First-principles data

LDA run on rhombohedral Au8SF6 [R-3] finished: computed band gap = 0.0 eV
HSE06 run on orthorhombic Nb3Ti2Mo [Amm2] finished: computed band gap = 0.0 eV
LDA run on orthorhombic ZrMoTe4 [Pmmn] finished: computed band gap = 0.0 eV
vdW-DF3-opt1 run on hexagonal Mo4Ni3 [P6/mmm] finished: computed band gap = 0.0 eV
HSE06 run on trigonal BaLaZn2Si2 [P-3m1], +2% equibiaxial strain in (0001) finished: computed band gap = 0.0 eV
PBEsol run on hexagonal SrSi2 (strontium disilicide) [P63/mmc] finished: computed band gap = 0.0 eV [experimental value: SrSi2 (P4332): band gap = 0.04 eV (polycrystal, electrical transport)]
rSCAN run on YScO2S [P4mm] finished: computed band gap = 3.6 eV
r2SCAN run on tetragonal Ga2CS [I-42d], at the lattice parameters of Al2CS finished: computed band gap = 2.0 eV